Computed values

Within EAM (force field), TiWPtCu in P4mm (remark: doubtful: it relaxed to a cell whose proportions differ from the given one's by over 8%) is found to have a shear modulus (Hill average) of 50.60 GPa, a Young's modulus (Hill average) of 138.9 GPa, an elastic constant C11 of 218.0 GPa, an elastic constant C12 of 156.2 GPa, an elastic constant C13 of 171.5 GPa and an elastic constant C33 of 199.9 GPa.
Within GGA-PBE, SbGa2P2As in Imm2 (-1% biaxial strain in the (100) plane) is found to have a lattice constant a of 3.937 Å, a lattice constant b of 13.97 Å, a lattice constant c of 5.117 Å, a density of 4.698 g/cm³, a mean distance to the nearest neighbour of 2.455 Å and a shortest distance from P to its first shell of neighbours of 2.348 Å.
AlN in F-43m (+2% uniaxial strain along [001], other dimensions held) was studied in RPBE, where its computed smallest direct gap equals 3.934 eV. Experimentally, AlN (F-43m) has a smallest direct gap of 5.93 eV (film, spectroscopic ellipsometry).
Within PET-MAD-S 1.6 (machine-learned potential), the Sr-Al compound SrAl₄ in I4/mmm (+1.5% uniaxial strain along [001]) (remark: without LO-TO splitting) is found to have a top optical phonon of 345 cm⁻¹.
the yttrium palladium indium germanide Y₂PdInGe₄ in P4/mmm was studied in PET-OMAD-S (machine-learned potential), where its elastic constant C44 equals 19.35 GPa.
Within GFN1-xTB (tight binding), Si3C2 in Cm (-1.6% uniaxial strain along [010]) is found to have a density of states within about 0.2 eV of the Fermi level of 0.211 states/eV per atom, an energy relative to the unstrained cell of 1.610 meV/atom and a uniaxial stress, positive in tension of -2.261 GPa.
Within PBE0, the yttrium scandium nitride YSc₂N₃ in P3̄m1 (remark: doubtful: the step to a band edge, which was taken from another method's bands, may not hold here) is found to have a computed band gap of 1.61 eV.
S in P3₂21 (at 4.5 GPa) was studied in DFT-LDA, where its mean electron mass equals 0.63 electron masses.
Within GGA-PBE, the gallium aluminum oxide GaAlO₃ in R3̄ (+1.6% biaxial strain in the (0001) plane) (remark: without LO-TO splitting) is found to have a top optical phonon of 663 cm⁻¹.
TiCrCN in Cm (-2.4% biaxial strain in the (001) plane) was studied in DFT-LDA, where its net moment equals 0.00 μB per atom.
ZnRbCO₃F in P6̄m2 (on the lattice of KZnCO3F) was studied in GW (G0W0@PBE), where its computed band gap equals 3.47 eV.
Within DFT-LDA, Hf in Fm-3m is found to have a volume of 20.6 Å³ per atom. Measurements on Hf (P63/mmc) find a volume of 22.35 Å³/atom (diffraction).